Within r2SCAN+U, trigonal Sr3MnSb2O9 [P-3m1, no. 164] is found to have a volume per atom of 13.2 Å³/atom.
Within r2SCAN+U, monoclinic CsLi2UCl6 (cesium lithium uranium chloride) [C2/c, no. 15] is found to have a volume per atom of 32.0 Å³/atom.
Within DFT-r2SCAN, rhombohedral LiOsO3 (lithium osmate) [R-3c, no. 167] is found to have a volume per atom of 9.9 Å³/atom.
monoclinic C8H7BrClNO [P21/c, no. 14] was studied in r2SCAN+rVV10, where its volume per atom equals 11.2 Å³/atom.
Within DFT-r2SCAN, monoclinic CrCoSi2 (chromium cobalt silicide) [P21, no. 4] is found to have a volume per atom of 11.3 Å³/atom.
CuMoO4 [P-1] was studied in r2SCAN+U, where its volume per atom equals 12.8 Å³/atom.
Within DFT-r2SCAN, hexagonal Ca2Ir3Al intermetallic [P63/mmc, no. 194] is found to have a volume per atom of 17.7 Å³/atom.
Na4P2O7 [P212121] was studied in DFT-r2SCAN, where its volume per atom equals 12.9 Å³/atom. When it is measured, the volume is 13.09 Å³/atom (diffraction).
Within DFT-r2SCAN, tetragonal V5MoRu2 intermetallic [I4/mmm, no. 139] is found to have a volume per atom of 13.5 Å³/atom.
monoclinic NaFeP2O6F2 [P21/c, no. 14] was studied in r2SCAN+U, where its volume per atom equals 12.4 Å³/atom.
Within DFT-r2SCAN, monoclinic Y4Al2S (yttrium aluminum sulfide) [C2/m, no. 12] is found to have a volume per atom of 25.5 Å³/atom.
orthorhombic Sr2InN (strontium indium nitride) [Cmcm, no. 63] was studied in r2SCAN+rVV10, where its volume per atom equals 25.6 Å³/atom.